DFT results

CuGd2KS4 (space group No. 63) (temp. 600 K) was studied in r2SCAN, where its median mean free path of heat-carrying phonons equals 16 nm, its median heat-carrier speed equals 2.2 km s⁻¹ and its τ_median of heat-conducting phonons equals 7.2 ps.

In2Li2GeS6 (space group No. 9) was studied in r2SCAN, where its largest linear electro-optic coefficient equals 2.03 pm/V, its max. electro-optic FOM (n³r) equals 21.3 pm/V and its largest n³r divided by the dielectric constant along the field equals 2.08 pm/V.

As measured, NaSbS2 (P-1) has a volume of 23.95 Å³/atom (diffraction). Within r2SCAN, monoclinic NaSbS2 (space group No. 15) is found to have a volume of 24 A^3/atom.

Within HSE06 + spin-orbit coupling, holes in ZnAs2O4 (space group P21/c) is found to have a Seebeck coefficient (1e+18 cm⁻³ doping, 600 K) of 775 μV K⁻¹, a Seebeck coefficient (1e+19 cm⁻³ doping, 600 K) of 577 μV K⁻¹, a Seebeck coefficient (1e+20 cm⁻³ doping, 600 K) of 379 μV K⁻¹ and a Seebeck coefficient (1e+21 cm⁻³ doping, 600 K) of 186 μV K⁻¹.

Within r2SCAN, MgSb2O6 (space group P42/mnm) is found to have a low-frequency dielectric constant of 10.

Within r2SCAN, Hf5Si3 (space group No. 193) is found to have a T_c (μ* = 0.10) of 0.00 K and a T_c (μ* = 0.16) of 0.00 K.

AlCdAgTe3 (space group No. 8) was studied in r2SCAN+rVV10, where its c_v at 298 K equals 0.227 kJ/(kg K).

Co3DyB2 (space group No. 191) was studied in r2SCAN, where its vib. free energy (50 K) equals 57 meV atom⁻¹, its vib. free energy (100 K) equals 56 meV atom⁻¹, its vib. free energy (200 K) equals 45 meV atom⁻¹, its vib. free energy (298 K) equals 27 meV atom⁻¹, its vib. free energy (600 K) equals -68 meV atom⁻¹ and its vib. free energy (1000 K) equals -250 meV atom⁻¹.